Computed values

Ca2LaAgSe4 (Cmmm) | HSE06 | cell volume per atom 26.6 A^3/atom
CaIr2In2 (I4/mmm) | r2SCAN | cell volume per atom 21.7 A^3/atom
C24H18N6 (P-1), (010)-plane biaxial strain: -1.2% | HSE06+D3 | cell volume per atom 9.8 A^3/atom [experiment: unstrained C24H18N6 (P-1): volume 10.20 Å³/atom (298 K, diffraction)]
Al7Mn3 (P3m1) | r2SCAN | cell volume per atom 15.2 A^3/atom